formula, space group, system, method, remark, highest zone-center phonon [cm⁻¹], observed
LuGaSn intermetallic, Imma, -, PET-OMAD-S (machine-learned potential), without LO-TO splitting, 241, -
cesium lanthanum silicide (CsLaSi4), Pmmm, -, PET-OMat-S (machine-learned potential), without LO-TO splitting, 458, -
MgAg2 intermetallic, Fd-3m, with the lattice vectors of MgCu2, vdW-DF, without LO-TO splitting, 454, -
CoAg3Cu2, P4mm, -, EAM (force field), without LO-TO splitting, 241, -
HGaO2, Pmn2_1, with the lattice vectors of HInO2, GGA-PBEsol, without LO-TO splitting, 3119, -
full-Heusler SnFe2Ti, -, "(001)-plane biaxial strain: -2.4%, cell clamped out of plane", r²SCAN, without LO-TO splitting, 306, -
rock-salt VO, Fm-3m, -, PET-MAD-S 1.6 (machine-learned potential), not the ground state; without LO-TO splitting, 257, -
silver magnesium nitride (AgMgN), P6_3/mmc, -, PET-OMat-S (machine-learned potential), without LO-TO splitting, 581, -
SiO2, Fddd, -, GGA-PBEsol, without LO-TO splitting, 1242, SiO2 (P42/mnm): highest zone-centre phonon 966.2 cm⁻¹ (Raman)
tungsten molybdenum telluride (WMoTe4), P-6m2, under 1.5 GPa pressure, r2SCAN+rVV10, without LO-TO splitting, 294, -
alpha-PbO2, Pbcn, -, GGA-PBEsol, without LO-TO splitting, 598, PbO2 (P42/mnm): highest zone-centre phonon 653 cm⁻¹ (Raman)
cubic SnTiO3, Pm-3m, -, MACE-MPA-0 (machine-learned potential), without LO-TO splitting, 464, "SnTiO3 (R-3): highest zone-centre phonon 706 cm⁻¹ (powder, 300 K, Raman)"
titanium nickel silicide (TiNiSi), F-43m, ε_biax = -1.2% in the (110) plane, GGA-PBE, without LO-TO splitting, 346, -
rutile TiO2, P42/mnm, +5.4% shear strain between [110] and [001], GGA-PBEsol, without LO-TO splitting, 797, "unstrained TiO2 (rutile, P42/mnm): highest zone-centre phonon 826 cm⁻¹ (single crystal, B2g mode)"
wurtzite MgTe, P6_3mc, ε_biax = +1.6% in the (11-20) plane, GGA-PBE, without LO-TO splitting, 250, -
hcp Co, P63/mmc, at 15 GPa, GGA-PBEsol, without LO-TO splitting, 315, -